TPSS gives lithium bromide (LiBr) (F-43m, #216) (remark: doubtful: it includes the strain energy of another functional's geometry) an energy relative to the rock-salt phase of 0.35 meV per atom.

DFT-r2SCAN gives B2NAs (Pm, #6) a density of states within about 0.4 eV of the Fermi energy of 0.113 states/eV per atom.

DFT-PBE predicts that hexagonal gallium(III) phosphide has a bulk modulus B of 76 GPa. As measured, GaP (F-43m) has a bulk modulus of 88.7 GPa.

GFN1-xTB (tight binding) gives Ti5HfCN5 (P3m1) a bulk modulus B of 225 GPa.

LDA+SOC gives ThLa (Pm-3m) a density of states within about 0.2 eV of the Fermi energy of 2.113 states/eV per atom and a Fermi-surface average of vF of 3.246 10⁵ m/s.

DFT (LDA) predicts that lanthanum niobate (LaNbO4) (P-4m2, #115) has a calculated minimum direct band gap of 2.041 eV. Experimentally, LaNbO4 (monoclinic fergusonite, C2/c) has a band gap of 4.35 eV (powder, UV-vis diffuse reflectance).

WC gives fluorite-type CoSi2 (Fm-3m) a density of states within about 0.2 eV of the Fermi energy of 0.339 states/eV per atom and a Fermi-surface average of vF of 7.553 10⁵ m/s.

DFT-PBEsol gives B2 PdCu (Pm-3m, #221) (external pressure of 3 GPa) (remark: doubtful) a density of states within about 0.2 eV of the Fermi energy of 0.678 states/eV per atom.

TPSS gives InSnTe2 (P4/mmm) a density of states within about 0.2 eV of the Fermi energy of 0.422 states/eV per atom and a Fermi-surface average of vF of 5.842 10⁵ m/s.

optB88-vdW predicts that 1T-HfSe2 (P-3m1) has a bulk modulus B of 35 GPa.

DFT-PBE predicts that the hafnium tungsten silicide Hf4WSi5 (R-3m, #166) (remark: doubtful: it includes the strain energy of another functional's geometry) has a formation energy per atom of -0.34 eV/atom.

PBEsol+D3 predicts that strontium carbonate (SrCO3) (Pnma, #62) has a calculated Eg of 4.52 eV.